Simulation summary

compound & symmetry & observed & method & bulk modulus K [GPa] \\
\hline
titanium(IV) oxide-II & - & bulk modulus = 206 GPa (quasi-hydrostatic compression in a laser-heated diamond anvil cell) & PBEsol & 222 \\
ordered Li0.5Na0.5BiTe2 & P2/m & - & r2SCAN & 31 \\
SrCdS2O8 & R-3 & - & SevenNet-l3i5 (machine-learned potential) & 52 \\
Ca1 In4 Sc2 & I4/mmm & - & PET-OMat-S (machine-learned potential) & 52 \\
Ta1 Ti2 W6 & C2/m & - & PBEsol & 256 \\
Co2 Mg3 Y4 & P2/m & - & PBEsol & 50 \\
FeGaAl & I4mm & - & PET-OMat-S (machine-learned potential) & 128 \\
Mo1 O4 Pd1 & P2/c & - & PET-OMat-S (machine-learned potential) & 114 \\
ordered Sr0.5Ba0.5O2 & C2/m & - & PBEsol & 81 \\
VW7 & P4/mmm & - & HSE06 & 316 \\
vanadium(II) selenide & Cmcm & - & r2SCAN & 85 \\
Co1 Hf4 Pt3 & Pm & - & PBEsol & 186 \\
Mg3 N4 Pb1 Sr1 & Cm & - & r2SCAN & 97 \\
copper indium ditelluride & Pmn21 & CuInTe2 (chalcopyrite, I-42d): bulk modulus = 36 GPa & r2SCAN & 47 \\
barium metatantalate & C2/m & - & MACE-MPA-0 (machine-learned potential) & 86 \\
ordered GeS0.25Se0.25Te0.5 & Cmmm & - & PET-OMAD-S (machine-learned potential) & 60 \\